Simulation summary

When RbMgAuSe2 [Cmme] (on the lattice of RbMgAuTe2) is calculated with HSE06, the calculated bandgap is 2.68 eV.
When K2YTlI6 [R3] is calculated with PET-OMAD-S (machine-learned potential) (remark: without LO-TO splitting), the top zone-centre optical mode is 148 cm^-1.
When LaYS2 [P4/mmm] is calculated with HISS, the wavenumber of the lowest-lying optical phonon at the Brillouin zone centre (negative if imaginary) is 95.59 cm^-1.
When ZnCP2 [R-3m] is calculated with r²SCAN, the formation energy per atom is 0.50 eV atom⁻¹.
When SrRuRhAs2 [I-4m2] is calculated with PET-MAD-S 1.6 (machine-learned potential) (remark: without LO-TO splitting), the top zone-centre optical mode is 264 cm^-1.
We ran HISS+SOC on Mg2Cd3HgTe6 [P3m1] and found that its calculated minimum direct band gap is 1.242 eV.
When AgAu3C4N4S4 [Pm] is calculated with PBEsol (remark: doubtful), the mean electronic dielectric constant ε_∞ is 5.415 and the n_avg (long-wavelength limit, mean over directions) is 2.327.
When In2AlBP4 [Amm2] is calculated with SCAN (remark: doubtful: it includes the strain energy of another functional's geometry), the formation energy per atom is -0.22 eV atom⁻¹.
We ran PET-OMat-S+D3(BJ) (machine-learned potential) on AgAuSe [P21/m] (remark: doubtful: it relaxed to a cell whose proportions differ from the given one's by over 8%) and found that its highest Γ-point phonon frequency of the simulation cell is 226.1 cm^-1.
We ran rVV10 on Zr2S2SeTe [P3m1] and found that its atomic volume is 25.7 Å3/atom.
We ran LAK on Si2MoVN4 [P3m1] and found that its density of states within about 0.2 eV of the Fermi energy is 0.257 states/eV per atom.
When Cs2NaInI4 [P2/m] (+1% biaxial strain parallel to (001)) is calculated with r²SCAN, the distance from indium to the furthest atom in its first coordination sphere is 3.529 angstrom and the out-of-plane strain normal to (001) is -1.181 %.
We ran r²SCAN on Au3Ag [Pmm2] (remark: without LO-TO splitting) and found that its top zone-centre optical mode is 150 cm^-1.
We ran r²SCAN on ordered BeSe0.25Te0.75 [P-4m2] (at 4 gigapascals) (remark: without LO-TO splitting) and found that its top zone-centre optical mode is 584 cm^-1.
We ran WC on ordered Sn0.5Ge0.5As [I-42d] and found that its atomic volume is 24.7 Å3/atom.
When HfWSi [Ima2] is calculated with PET-OMat-S (machine-learned potential), the wavenumber of the lowest-lying optical phonon at the Brillouin zone centre (negative if imaginary) is 87.17 cm^-1.
We ran HSE06 on rhombohedral LaGaO3 [R-3c] (+3.6% uniaxial strain along [1-100]) and found that its calculated minimum direct band gap is 5.294 eV. As measured, unstrained LaGaO3 (Pnma) has a band gap of 4.4 eV.
We ran r2SCAN+SOC on BaPtCuZn [R3m] and found that its density of states within about 0.2 eV of the Fermi energy is 0.425 states/eV per atom.
When ScZnIn2 [P4/mmm] is calculated with WC, the formation energy per atom is -0.36 eV atom⁻¹.
When TaRhGe [F-43m] is calculated with PET-OMat-S (machine-learned potential), the formation energy per atom is -0.52 eV atom⁻¹.
When YNiSi [P4/nmm] is calculated with PBEsol, the density of states within about 0.2 eV of the Fermi energy is 0.915 states/eV per atom, the VRH shear modulus G is 55.75 GPa, the Young's modulus E in the Hill approximation is 142.3 GPa, the stiffness matrix element C11 is 188.5 GPa, the stiffness matrix element C12 is 59.23 GPa and the stiffness matrix element C13 is 74.78 GPa.
We ran r²SCAN on Rb3AgTe [P63/m] and found that its theoretical density is 3.711 g/cm³, its nearest-neighbor distance averaged over all atoms is 3.333 angstrom, its lattice constant a is 9.641 angstrom, its lattice parameter c is 5.468 angstrom and its mean Rb-site bond distance (CN = 4) is 3.672 angstrom.
When ZnGa2ZrN4 [I-4] is calculated with PBEsol, the VRH shear modulus G is 62.25 GPa, the Young's modulus E in the Hill approximation is 166.3 GPa, the stiffness matrix element C11 is 230.2 GPa, the stiffness matrix element C12 is 144.0 GPa and the stiffness matrix element C13 is 143.6 GPa.
When V4ZnC2S [P-6m2] is calculated with PBEsol, the bulk resistivity at room temperature is 40.3 uOhm cm.